Task: estimate the LDA result for cubic SrTiO3 (Pm-3m) (+2% uniaxial strain along [001], other dimensions held) (remark: doubtful).
Answer: directionally averaged hole effective mass (harmonic mean) 1.186 m_0

Task: estimate the PBE result for Sr2ZrTiO6 (Fm-3m) (-3% uniaxial strain along [001], other dimensions held).
Answer: strain-induced change in total energy 13.45 meV per atom and axial stress under uniaxial loading (tensile positive) -11.05 GPa

Task: estimate the PBEsol result for orthorhombic CeNiSn (Pnma) (starting from the orthorhombic Pnma phase).
Answer: volume 20.3 Å^3/atom
Measurements on CeNiSn (Pnma) find a volume of 21.77 Å³/atom (diffraction).

Q: What does r2SCAN give for M-type yttrium tantalate?
A: The E_form is -3.60 eV/atom.
Experimentally, it has a formation enthalpy of -2067 kJ/mol (powder, 298 K, oxide melt solution calorimetry).